Q: What does r²SCAN+rVV10 give for Li3SbO6H6Cl2 in C2?
A: The mass per unit volume is 2.69 g cm⁻³, the energy relative to the most stable decomposition products is 33 meV/atom and the atomization energy per atom is 3.82 eV/atom.

Q: What does HSE06 give for FeAl2VO6 in R3 (remark: the magnetic order is undecided)?
A: The net magnetic moment μ is 0.0 μB/atom.

Task: estimate the r²SCAN result for the Bi6Rh2Ni(010) surface in P2_1/c (no spin).
Answer: work function 4.3 eV

Q: What does r²SCAN give for La3NTe3 in Pnma?
A: The net magnetic moment μ is 0.0 μB/atom.

Q: What does RPBE give for the Zr4CN3(100) surface in Pm-3m (slab: large)?
A: The H adsorption energy (RPBE) is 0.02 eV.

Q: What does r²SCAN give for delafossite copper aluminum dioxide in R-3m?
A: The atomic volume is 10 Å³/atom.
Experimentally, CuAlO2 (R-3m) has a volume of 10.04 Å³/atom (diffraction).

Task: estimate the r²SCAN result for the (110) surface of LaNi2B2C in I4/mmm (no spin).
Answer: work function 3.4 eV

Q: What does r²SCAN+rVV10 give for In3As2 in P-3m1?
A: The heat of formation is 0.1 eV/atom.

Task: estimate the r²SCAN+rVV10 result for In2CsTe4 in C2/m.
Answer: weighted surface energy of the Wulff shape 0.24 J m-2, surface area fraction of the dominant form on the equilibrium crystal shape 33 %, Wulff shape flatness 1.21, elongation of the crystal's equilibrium form 1.59, sphericity of the equilibrium crystal shape 0.87 and 5 nm particle formation energy -0.547 eV/atom

Q: What does r²SCAN give for a neutral O vacancy in Mg2Ti7O15 in P21/m (O-rich)?
A: The formation enthalpy is 5.6 eV.

Q: What does r²SCAN give for the (110) surface of Li2MgNi in F-43m (no spin)?
A: The work function is 3.5 eV.

Task: estimate the r²SCAN result for the anti-bixbyite trizinc dinitride(111) surface.
Answer: adsorption energy of the undissociated CH4 molecule with the r²SCAN meta-GGA -0.09 eV

Task: estimate the r²SCAN+rVV10 result for Ba2Pd in P-3m1.
Answer: modulus of rigidity (G) 5.7 GPa and Young's modulus E 14.9 GPa

Task: estimate the r²SCAN+rVV10 result for Sr2LaAlO5 in Ima2.
Answer: bulk modulus 112 GPa

Q: What does r²SCAN give for a neutral N vacancy in ScZr3N in Pm-3m (N-rich)?
A: The formation enthalpy is 4.3 eV.

Q: What does r²SCAN give for the FeMnVSi(111) surface in F-43m (no spin)?
A: The E_surf is 3.6 J m-2.

Q: What does r²SCAN give for Cr3MgSe4 in I4/mmm?
A: The bulk modulus is 78 GPa.

Task: estimate the r²SCAN+U result for Lu6CoV5O24 in Imm2.
Answer: net magnetic moment μ 0.0 μB/atom

Q: What does r²SCAN give for ZnCuS2 in I-42d?
A: The heat of formation is -0.6 eV/atom.

Q: What does r²SCAN+rVV10 give for Mg4As2O in I4/mmm?
A: The mass per unit volume is 3.84 g cm⁻³, the energy relative to the most stable decomposition products is 75 meV/atom and the atomization energy per atom is 3.67 eV/atom.

Task: estimate the r²SCAN result for Cr3Nb3N in Fd-3m.
Answer: net magnetic moment μ 0.1 μB/atom

Task: estimate the r²SCAN result for Zr3AsN3 in C2/m.
Answer: atomic volume 16 Å³/atom

Q: What does r²SCAN give for the PdK2Sb2(110) surface in Cmcm?
A: The E_surf is 0.2 J m-2.

Q: What does r²SCAN+rVV10 give for the Bi9Pb8Te9(121) surface in Imm2 (remark: perhaps lowered by a distortion)?
A: The E_surf is 0.4 J m-2.